| compound | space group | functional | remark | magnetic moment per atom [μ_B/atom] | measured |
|---|---|---|---|---|---|
| Mn9Co4Ga11 | C2/m | r²SCAN | the magnetic order is undecided | 0.00 | - |
| SrCuZn3 | Cmcm | r²SCAN | - | 0.00 | - |
| CaV₄O₉ | P4/n, #85 | r²SCAN+U | the magnetic order is undecided | 0.00 | - |
| W₃Re | Fm3̄m, #225 | r²SCAN | - | 0.00 | - |
| Ca₂Mn₂C₃ | C2/m, #12 | r²SCAN | - | 0.00 | - |
| CrB-type ThRu | - | r²SCAN | - | 0.00 | - |
| Nb₄GaC₂ | P6₃/mmc, #194 | r²SCAN | - | 0.00 | - |
| Mn(C4H4N8)(OH)2·4H2O | P-1 | r²SCAN+rVV10 | - | 0.09 | - |
| K2Mo3O10 | C2/c | r²SCAN+U | - | 0.00 | - |
| D019 trititanium aluminide | - | r²SCAN | - | 0.00 | - |
| L12 CoPt₃ | - | r²SCAN | - | 0.77 | saturation moment per atom = 0.7 μB |
| FeNiAs | Pm, #6 | r²SCAN | - | 0.00 | - |
| Tb5GeSi2 | Cmcm | r²SCAN | 4f moments left out | 0.00 | - |
| Ti₂Co | Fd3̄m, #227 | r²SCAN | - | 0.00 | - |
| Cu₆CrO₈ | Fm3̄m, #225 | r²SCAN+U | - | 0.00 | - |
| cristobalite-type boron phosphate | I4̄, #82 | r²SCAN | - | 0.00 | - |